When Hf2RuNiBi2 (space group I-42d) is calculated with PBEsol, the Debye temperature Θ$_D$ from the average sound velocity is 266.1 K.
When Y$_3$NbO$_7$ (space group No. 63) is calculated with MACE-MPA-0 (machine-learned potential), the minimum optical phonon frequency ω$_{min}$ at the Γ point (imaginary modes negative) is -101.6 cm⁻¹.
When Tc$_3$Si$_2$Te$_6$ (space group No. 163) is calculated with r²SCAN (remark: doubtful: a missing or small moment may come from starting with too little spin, or none), the average of the 6 shortest interatomic distances from the Tc site is 2.702 angstrom.
When Au$_4$Ni (space group No. 139) is calculated with HSE06 (remark: doubtful: it includes the strain energy of another functional's geometry), the heat of formation is 0.1 eV atom⁻¹.
When Pt$_{10}$SnPb (space group No. 47) is calculated with r²SCAN, the theoretical band gap is 0.0 eV.
We ran SOGGA on Ta$_4$VPd (space group No. 38) (+3% strain along [100], no Poisson relaxation) and found that its DOS within ~0.2 eV of E$_F$ is 0.970 states/eV per atom, its energy relative to the unstrained structure is 12.65 meV atom⁻¹ and its axial stress under uniaxial loading (tensile positive) is 8.128 GPa.
We ran LAK on zirconium monosulfide (space group No. 129) (+3% biaxial strain parallel to (110)) and found that its DOS within ~0.2 eV of E$_F$ is 0.664 states/eV per atom, its mean magnitude of the group velocity on the Fermi surface is 4.266 10⁵ m/s, its energy relative to the unstrained structure is 21.25 meV atom⁻¹ and its average in-plane normal stress (+ tensile, − compressive) is 5.585 GPa.
We ran MACE-MPA-0 (machine-learned potential) on IrCu$_4$Al$_5$ (space group No. 12) (remark: without LO-TO splitting) and found that its highest optical phonon frequency at Γ is 377 cm⁻¹.
When Sr$_2$RuS$_4$ (space group No. 139) (under an applied pressure of 2 GPa) is calculated with revTPSS, the mean atomic volume is 22 Å³ per atom.
We ran PBEsol on Ge3SSeTe (space group Cm) and found that its mean atomic volume is 23 Å³ per atom.
We ran HSE06 on ε-iron monosilicide (space group No. 198) (+3% strain along [110], no Poisson relaxation) and found that its theoretical minimum direct energy gap is 1.512 eV, its energy relative to the unstrained structure is 13.76 meV atom⁻¹ and its axial stress under uniaxial loading (tensile positive) is 13.71 GPa. Measurements on unstrained FeSi (P213) find a smallest direct gap of 0.08 eV (single crystal, 4.2 K, infrared reflectivity and THz spectroscopy).
When Hf$_5$CrMn$_6$ (space group No. 71) is calculated with r²SCAN (remark: doubtful), the DOS within ~0.4 eV of E$_F$ is 0.789 states/eV per atom, the spin polarization near E$_F$ is -26.48 % and the maximum site-projected spin moment is 3.597 μ_B.
When Si$_4$C$_3$Ge (space group No. 6) is calculated with LDA, the theoretical band gap is 0.0 eV.
We ran TM on Ta$_5$Nb$_3$N$_8$ (space group No. 38) and found that its heat of formation is -1.2 eV atom⁻¹.
When C14H12Cl6Si2 (space group P-1) (+1.5% biaxial strain in the (001) plane) is calculated with rVV10, the energy relative to the unstrained structure is 0.119 meV atom⁻¹ and the average in-plane normal stress (+ tensile, − compressive) is 0.276 GPa.
We ran HSE06+D3 on sulfur hexafluoride (space group No. 229) (under an applied pressure of 6 GPa) and found that its cell length a is 5.384 angstrom, its crystallographic density D$_x$ is 3.108 g/cm³ and its average nearest-neighbor distance is 1.552 angstrom. In the lab, SF6 (phase not stated) at ambient pressure shows a density of 2.863 g/cm³ (77.95 K).
When Ba2LaSbO6 (space group R-3) (-0.5% biaxial strain in the (0001) plane) is calculated with HSE06@PBE, the theoretical band gap is 6.0 eV.
When Al$_5$P$_2$As$_3$ (space group No. 119) is calculated with PBEsol, the minimum optical phonon frequency ω$_{min}$ at the Γ point (imaginary modes negative) is 74.19 cm⁻¹, the relative permittivity ε$_r$ (electronic contribution, averaged over directions) is 9.070 and the polarization-averaged long-wavelength refractive index is 3.012.
We ran r²SCAN on K$_3$TeO$_3$F$_3$ (space group No. 146) (+1.5% biaxial strain parallel to (0001)) and found that its mean atomic volume is 17 Å³ per atom.
When Be8ZrTa3 (space group Fmmm) is calculated with LAK, the DOS within ~0.4 eV of E$_F$ is 0.329 states/eV per atom.
When Li$_2$NbVS$_4$ (space group No. 187) is calculated with r²SCAN (remark: doubtful: the gap is so narrow that the bands may be inverted), the effective mass of electrons is 0.85 m₀.
When UNi$_2$Ge$_2$ (space group No. 139) is calculated with rVV10, the heat of formation is -0.4 eV atom⁻¹.
We ran r²SCAN on Mg$_2$Sc$_6$O (space group No. 225) (-3.6% biaxial strain parallel to (001)) and found that its mean atomic volume is 20 Å³ per atom.
We ran PET-OMat-S (machine-learned potential) on AuNi$_2$Sn$_2$ (space group No. 51) and found that its bulk elastic modulus is 118 GPa.
When Hf3PtS4Te4 (space group P2/m) is calculated with revTPSS, the DOS within ~0.4 eV of E$_F$ is 0.284 states/eV per atom.
We ran PBEsol on KAgC$_2$N$_2$ (space group No. 166) (-3% strain applied along the [1$\bar{1}$00] axis) and found that its theoretical minimum direct energy gap is 3.350 eV.
We ran r²SCAN on monoclinic Zn8HgBeSe6Te4 (space group C2) and found that its effective mass of electrons is 0.13 m₀.
We ran LAK on Ti3Pt (space group Pm-3n) and found that its DOS within ~0.2 eV of E$_F$ is 1.219 states/eV per atom.
When D03 Cu$_3$Al (+0.75% biaxial strain parallel to (110)) is calculated with WC, the DOS within ~0.2 eV of E$_F$ is 0.269 states/eV per atom, the mean magnitude of the group velocity on the Fermi surface is 11.71 10⁵ m/s, the energy relative to the unstrained structure is 1.687 meV atom⁻¹ and the average in-plane normal stress (+ tensile, − compressive) is 2.839 GPa.
We ran HSE06 on Ag$_2$CdSiSeTe$_3$ (space group No. 8) (ordered Cm structure with 50% unlike-atom pairs) and found that its cell length a is 8.696 angstrom, its lattice parameter b is 8.810 angstrom, its c lattice constant is 7.604 angstrom, its crystallographic density D$_x$ is 5.633 g/cm³ and its average nearest-neighbor distance is 2.533 angstrom.
We ran HSE06 on Hf3Zr2VN6 (space group P3m1) and found that its mean atomic volume is 11 Å³ per atom.
We ran MACE-MPA-0 (machine-learned potential) on NiPtO$_3$ (space group No. 148) (remark: without LO-TO splitting) and found that its highest optical phonon frequency at Γ is 619 cm⁻¹.